First-principles data

With r²SCAN, we obtain for MoO2 (molybdenum oxide) (Fd-3m) a lattice constant a of 8.206 Å, a ρ of 6.151 g/cm³, an average nearest-neighbor distance ⟨dNN⟩ of 2.042 Å and a shortest interatomic contact of 2.042 Å. Experiment gives MoO2 (P21/c) a density of 6470 kg/m³ (298 K).
With GGA-PBEsol, we obtain for CoNiGeSi (P21) an atomic volume of 11.5 Å^3/atom.
With HSE03, we obtain for the (110) facet of SrB6 (strontium boride) (Pm-3m) (11.9 Å thick) a work function Φ of 4.93 eV. When SrB6 (Pm-3m) is measured, the work function is 2.7 eV.
With GGA-PBEsol, we obtain for the (110) facet of HfTaC2 (hafnium tantalum carbide) (P4/mmm) (11.3 Å thick) a work function Φ of 3.52 eV.
Calculations on Cs4Sb3As3 (Cm) with DFT-LDA (remark: doubtful: the gap is so narrow that the bands may be inverted) yield a direction-averaged hole mass mh (harmonic mean) of 0.426 m_e.
Calculations on InGaAl2O6 (Cm) with vdW-DF-C09 yield an E_f of -2.49 eV per atom.
With WC, we obtain for zinc-blende SiGe (F-43m) a calculated lowest direct bandgap of 1.704 eV.
With revPBE+D3, we obtain for an atomically thin sheet of In2S3 (indium sulfide) (R-3m) (2 ML) a calculated bandgap energy of 0.98 eV. When bulk In2S3 (beta, tetragonal, I41/amd) is measured, the band gap is 2.0 eV (single crystal, optical absorption).